- tetragonal beryllium telluride (space group No. 136): r2SCAN shifted to the HSE06 gap + spin-orbit coupling refractive index n (λ → ∞) 2.55, high-frequency relative permittivity 6.50, index of refraction at 589 nm 2.70, long-wavelength Δn 0.049, optical anisotropy Δn (589 nm) 0.071, E_onset (direct absorption, α = 1/μm) 3.70 eV [experiment: BeTe (F-43m): refractive index 2.65 (at 589 nm), electronic permittivity 6.9]
- orthorhombic Au4 La3 Si4 (space group No. 71): DFT-r2SCAN density of states at the Fermi energy 0.26 per eV per atom
- monoclinic Ag1 S2 Y1 (space group No. 10): r2SCAN shifted to the HSE06 gap E_onset (direct absorption, α = 1/μm) 3.16 eV, theoretical energy difference ΔE (absorption onset minus band gap) 0.17 eV, E_onset (direct absorption, α = 10/μm) 3.62 eV, absorption coefficient at 589 nm from direct transitions 0.00 per μm, ideal solar cell efficiency for a 0.5 μm thick absorber with direct absorption only 3.4 %
- trigonal La1 Mg1 Rh2 Si2 (space group No. 164): DFT-r2SCAN volume-normalised absorption cross-section of a small spherical particle in water over 400–700 nm 20 μm²/μm³, volume-normalised absorption cross-section of a small spherical particle in water over 700–1350 nm 8.8 μm²/μm³
- monoclinic Ga1 Ir1 Sn3 (space group No. 12): DFT-r2SCAN formation energy from the elements -0.13 eV per atom
- monoclinic Cs3 Pr1 Se6 Sm2 (space group No. 12): r2SCAN+rVV10 shifted to the HSE06 gap refractive index n (λ → ∞) 2.29, high-frequency relative permittivity 5.23, index of refraction at 589 nm 2.45, long-wavelength Δn 0.089, optical anisotropy Δn (589 nm) 0.127, Abbe's number 9.6
- trigonal K1 Mn1 O6 Te1 (space group No. 149): DFT-HSE06 theoretical minimum direct band gap 1.21 eV, theoretical E_g^SOC 1.20 eV
- MnInCl2F (space group P4/mmm): r2SCAN+U Mn–F nearest-neighbor distance 2.02 angstrom, Mn–Cl nearest-neighbor distance 2.60 angstrom, In–Cl nearest-neighbor distance 3.29 angstrom
- tetragonal Cr1 In1 Ni6 (space group No. 123): DFT-r2SCAN net magnetization 0.17 μB per atom
- monoclinic F2 Hg1 Rb1 (space group No. 6): DFT-r2SCAN average QTAIM atomic volume of Rb 26.2 Å^3, average QTAIM atomic volume of Hg 28.3 Å^3, average QTAIM atomic volume of F 17.2 Å^3
- tetragonal Cu3 Pd12 Sn1 (space group No. 123): DFT-r2SCAN density of states at the Fermi energy 1.05 per eV per atom
- tetragonal Ca1 Mg5 Sr2 (space group No. 139): DFT-r2SCAN volume 31.5 A^3/atom
- SrZnIO6 (space group P312): DFT-r2SCAN Fermi-level density of states g(E_F) in the presence of SOC 0.59 per eV per atom
- tetragonal Br5 Ni1 Tl2 (space group No. 107): r2SCAN+U+rVV10 shifted to the HSE06 gap theoretical energy difference ΔE (absorption onset minus band gap) 0.00 eV, E_onset (direct absorption, α = 10/μm) 0.68 eV, absorption coefficient at 589 nm from direct transitions 6.1 per μm, ideal solar cell efficiency for a 0.5 μm thick absorber with direct absorption only 14.3 %
- triclinic Cl2 Re3 S4 Tl1 (space group No. 2): r2SCAN+rVV10 density of states effective mass for electrons 4.2 mₑ, CB effective density of states at 300 K 2.2e+20 cm^-3, CB1–CB2 separation 0.15 eV, valence-band hole effective mass 5.1 mₑ, density of states effective mass of holes 6.1 mₑ, valence-band effective DOS at 300 K 3.8e+20 cm^-3
- cubic Co12 Pt17 (space group No. 217): DFT-r2SCAN rigidity modulus 57.6 GPa, elastic modulus 160 GPa, Poisson coefficient 0.39, ρ 16.8 g/cm^3, bulk modulus of elasticity 237 GPa, universal anisotropy index (5G_V/G_R + K_V/K_R − 6) 0.99
- cubic Co1 Ru1 Si1 Ti1 (space group No. 216): DFT-r2SCAN color coordinate L* 74, CIE 1976 a* coordinate -1, b* (CIELAB color) -8, CIELAB chroma 8
- LiBa4Pu3O12 (space group C2/m): r2SCAN+U Bader partial charge averaged over Li sites 0.93 e, Bader partial charge averaged over Ba sites 1.60 e, Bader partial charge averaged over Pu sites 2.51 e, Bader partial charge averaged over O sites -1.24 e
- tetragonal Au2 Ba1 Ca1 Mg1 (space group No. 119): DFT-r2SCAN volume-normalised absorption cross-section of a small spherical particle in water over 400–700 nm 46 μm²/μm³, volume-normalised absorption cross-section of a small spherical particle in water over 700–1350 nm 6.2 μm²/μm³
- cubic Ge1 Mn3 N1 (space group No. 221): DFT-r2SCAN magnitude of e²qQ/h at the Ge site 25.4 MHz, highest-frequency Ge NQR line 4.23 MHz, V_zz at the N nucleus 0.16 ×10²¹ V/m², nitrogen electric field gradient (EFG) asymmetry parameter 0.00, magnitude of e²qQ/h at the N site 0.078 MHz, highest-frequency N NQR line 0.058 MHz
- CaLa2VO6 (space group P21/c): r2SCAN+U bulk modulus K 145 GPa
- orthorhombic Ga2 Ni1 Sr1 (space group No. 63): DFT-r2SCAN spectral position of the reflectivity minimum 500 nm, reflectance at the dip minimum 37 %
- tetragonal Ce1 O7 Sr2 Ti2 (space group No. 139): r2SCAN+U maximum integrated spin magnetization within an atomic sphere 1.00 Bohr magnetons
- tetragonal Ba1 Se4 Tl1 U1 (space group No. 107): r2SCAN+rVV10 energy above the hull (EAH) 85 meV atom⁻¹, atomisation energy per atom 4.46 eV per atom, ρ 6.30 g/cm^3, formation energy per atom including spin-orbit coupling -1.396 eV per atom
- Mg4Pt3Au (space group P4/mmm): DFT-r2SCAN Fermi-level density of states g(E_F) in the presence of SOC 0.22 per eV per atom
- D022 VNi₃: DFT-r2SCAN orbital-resolved DOS at E_F for V 3d (eV⁻¹ per V atom) 0.91, orbital-resolved DOS at E_F for Ni 3d (eV⁻¹ per Ni atom) 0.35
- triclinic F12 Na6 Pt1 (space group No. 2): DFT-HSE06 size of the largest magnetic moment inside any fluorine atomic sphere 0.48 Bohr magnetons
- hexagonal lithium antimonide (space group No. 194): r2SCAN shifted to the HSE06 gap index of refraction at 589 nm for light polarized perpendicular to the c-axis 3.17, RI at 589 nm (along c) 3.18
- tetragonal Pd2 Ta5 (space group No. 139): DFT-r2SCAN spectral position of the reflectivity minimum 650 nm, reflectance at the dip minimum 48 %
- rhombohedral Cu3 Ni1 (space group No. 166): DFT-r2SCAN bare conduction-electron plasma energy E_p 7.00 eV, minimum Drude plasma frequency over polarization directions 6.65 eV, lowest bulk plasmon energy 10.60 eV, localised surface plasmon Q factor (−ε_1/ε_2) for 633 nm light 0.76, absorptance averaged over the solar spectrum in the opaque limit 27 %, visible light transmittance of a 10 nm film 29 %
- orthorhombic Ba2 Mn1 Te5 U1 (space group No. 36): r2SCAN+rVV10 Mn–Te nearest-neighbor distance 2.64 angstrom, U–Te nearest-neighbor distance 3.01 angstrom, Ba–Te nearest-neighbor distance 3.41 angstrom
- V5Mo2Rh (space group I4/mmm): DFT-r2SCAN absorptive part of the interband relative permittivity at 0.5 eV 109, absorptive part of the interband relative permittivity at 0.75 eV 81, absorptive part of the interband relative permittivity at 1 eV 58, absorptive part of the interband relative permittivity at 1.25 eV 50, absorptive part of the interband relative permittivity at 1.5 eV 41, absorptive part of the interband relative permittivity at 2 eV 29